Calculated properties

[DFT-PBEsol] Na4SeSO8 (No. 22), Cl_O center (4-fold site), 1 out of 16: calculated widest gap in the density of states around E_F = 2.765 eV, calculated gap between the highest occupied and lowest unoccupied levels = 0.501 eV
[DFT (r2SCAN)] pyrite-type tin(IV) oxide (No. 205), Sb_Sn center, 1 out of 8: calculated widest gap in the density of states around E_F = 1.025 eV, calculated gap between the highest occupied and lowest unoccupied levels = 0.000 eV; vs experiment: undoped SnO2 (rutile, P42/mnm): band gap = 3.8 eV (powder, UV-vis-NIR diffuse reflectance)